Calculated properties

r2SCAN predicts that Co6ZnGa (Fm-3m) has a volume per atom of 11.5 Å³ per atom.
r2SCAN+U predicts that FrFeF4 (Pmma) has a calculated min. direct gap of 3.59 eV.
PBE0 gives Sr2Sm2Zr3F22 (C2/m) (remark: 4f levels left out) a calculated band gap Eg of 9.07 eV.
PBE gives rhenium dioxide (P42/mnm) a volume per atom of 10.9 Å³ per atom. Measurements on ReO2 (Pbcn) find a volume of 10.41 Å³/atom (diffraction).
r2SCAN gives Ba2UO2(PO4)2 (C2/m) a volume per atom of 15.7 Å³ per atom. In the lab, it shows a volume of 15.35 Å³/atom (293 K, diffraction).
PBE predicts that Tc2FeSi (Fm-3m) has a formation energy from the elements of -0.28 eV per atom.
r2SCAN predicts that AcRhGe3 (I4mm) has a volume per atom of 20.7 Å³ per atom.
r2SCAN+rVV10 gives SrZrSe2S (Pnma) a calculated density of 4.93 g/cm³, a signed distance to the hull of all other phases (positive above) of -11 meV/atom and a cohesive energy of the solid of 5.26 eV per atom.
r2SCAN predicts that Cs2MnCrS4 (C2) has a formation energy from the elements of -1.19 eV per atom.
optB86b-vdW predicts that Li2AgI3 (P-3m1) has a net magnetic moment μ of 0.00 μ_B/atom.
r2SCAN+rVV10 gives KNb2Se4 (Pmm2) a net magnetic moment μ of 0.09 μ_B/atom.
r2SCAN predicts that Te2SO7 (Pmn21) has a volume per atom of 14.8 Å³ per atom. In the lab, Te2SO7 (Pmn21) shows a volume of 14.33 Å³/atom (diffraction).
PBE predicts that AlB2-type manganese diboride has a volume per atom of 7.7 Å³ per atom. In the lab, MnB2 (P6/mmm) shows a volume of 7.93 Å³/atom (diffraction).
r2SCAN gives SmAu4In2 (I4/mmm) a volume per atom of 20.5 Å³ per atom.
r2SCAN+rVV10 gives BaAg2Ge2 (I4/mmm) a calculated density of 7.33 g/cm³, a signed distance to the hull of all other phases (positive above) of 13 meV/atom, a cohesive energy of the solid of 3.71 eV per atom and a density of states at the Fermi level of 0.34 per eV per atom.
r2SCAN+rVV10 gives Pb2MgF6 (P-3m1) a volume per atom of 12.8 Å³ per atom.
the learned potential PET-MAD, at its own relaxed structure and not DFT's predicts that KCuBF6 (Ama2) has a mean atomic volume of the MLFF-optimized structure of 16.34 Å³ per atom, a MLIP formation energy (MLIP-relaxed structures) of -2.656 eV per atom and a ML-potential decomposition energy (negative if stable, all structures relaxed with the same potential) of 92 meV/atom.
r2SCAN gives BaCu2SnSe4 (Ama2) an ion-clamped dielectric constant (r²SCAN) of 8.56.
r2SCAN predicts that CsPaSe3 (Pm-3m) has an ion-clamped dielectric constant (r²SCAN) of 8.93.
r2SCAN predicts that Li3Ta3Se4S2 (R3m) has a net magnetic moment μ of 0.00 μ_B/atom.
r2SCAN+U+rVV10 predicts that β-manganese pyrovanadate (C2/m) has a calculated density of 3.90 g/cm³. When it is measured, the density is 3.79 g/cm³ (thortveitite type, pycnometry).
r2SCAN gives CuCl2 (P21/c) a volume per atom of 20.0 Å³ per atom. Measurements on CuCl2 (C2/m) find a volume of 21.92 Å³/atom (diffraction).
r2SCAN+U gives CaNi2O5 (P-1) a formation energy from the elements of -1.44 eV per atom.
PBE gives CsAc2CuSe4 (Cmcm) (compare: mixture) a DFT-PBE atomic volume of 33.09 Å³ per atom and a formation energy ΔEf at the Perdew–Burke–Ernzerhof level of -1.574 eV per atom.
r2SCAN+U gives Li2Co2(SO4)3 (Fmm2) a net magnetic moment μ of 0.00 μ_B/atom.
r2SCAN+rVV10 predicts that TiBr2F (P42/mmc) has a volume per atom of 23.2 Å³ per atom.
r2SCAN gives Co2Ni2Be3P (P-4m2) a formation energy from the elements of -0.39 eV per atom.
r2SCAN+rVV10 predicts that InSiSe3 (R-3) has a formation energy from the elements of -0.62 eV per atom.
r2SCAN gives Mo3O8 (Cmmm) a net magnetic moment μ of 0.00 μ_B/atom.
HSE06 predicts that KSr2SbI2 (P-3m1) has a calculated band gap Eg of 1.95 eV.
r2SCAN predicts that uranium oxysulfide (P4/nmm) has a volume per atom of 16.6 Å³ per atom. Measurements on UOS (P4/nmm) find a volume of 16.48 Å³/atom (diffraction).
r2SCAN gives thallium(III) chloride (P63/m) an ion-clamped dielectric constant (r²SCAN) of 3.79.